## Sc<sub>2</sub>MoO<sub>6</sub> (P-31m)
G0W0 with the Bethe-Salpeter equation (from r2SCAN) results
calculated G0W0+BSE optical gap: 2.81 eV
lowest zero-momentum exciton energy E<sub>X</sub> (G0W0/BSE): 2.81 eV
calculated binding energy of the exciton associated with the optical gap: 0.20 eV

## Cd<sub>2</sub>ZnTeO<sub>6</sub> (P2<sub>1</sub>/c)
G0W0 with the Wannier-Mott model (from r2SCAN) results
remark: with the binding by the Wannier-Mott model
calculated G0W0+BSE optical gap: 3.05 eV

## KSnTaS<sub>5</sub> (P1)
G0W0 with the Bethe-Salpeter equation (from r2SCAN) results
calculated G0W0+BSE optical gap: 2.19 eV
lowest zero-momentum exciton energy E<sub>X</sub> (G0W0/BSE): 2.22 eV
calculated binding energy of the exciton associated with the optical gap: 0.41 eV

## RbCl<sub>3</sub> (I4/mcm)
G0W0 with the Bethe-Salpeter equation (from r2SCAN) results
calculated G0W0+BSE optical gap: 3.04 eV
lowest zero-momentum exciton energy E<sub>X</sub> (G0W0/BSE): 3.04 eV
calculated binding energy of the exciton associated with the optical gap: 2.05 eV

## ZnBe(SeCN)<sub>4</sub> (P2<sub>1</sub>)
G0W0 with the Bethe-Salpeter equation (from r2SCAN) results
calculated G0W0+BSE optical gap: 4.36 eV
lowest zero-momentum exciton energy E<sub>X</sub> (G0W0/BSE): 4.43 eV
calculated binding energy of the exciton associated with the optical gap: 1.68 eV

## cubic perovskite LiBaH<sub>3</sub>
G0W0 with the Bethe-Salpeter equation (from r2SCAN) results
remark: estimated for the indirect exciton, with the direct one at 4.45 eV
calculated G0W0+BSE optical gap: 4.07 eV

## RbGeCl<sub>3</sub> (P2<sub>1</sub>/m)
G0W0 with the Bethe-Salpeter equation (from r2SCAN) results
calculated G0W0+BSE optical gap: 4.99 eV
lowest zero-momentum exciton energy E<sub>X</sub> (G0W0/BSE): 5.00 eV
calculated binding energy of the exciton associated with the optical gap: 1.13 eV
experiment: optical gap = 3.9 eV (powder, UV-visible absorption edge)

## TiWO<sub>2</sub>(PO<sub>4</sub>)<sub>2</sub> (P4/n)
G0W0 with the Bethe-Salpeter equation (from r2SCAN) results
remark: estimated for the indirect exciton, with the direct one at 3.82 eV
calculated G0W0+BSE optical gap: 3.64 eV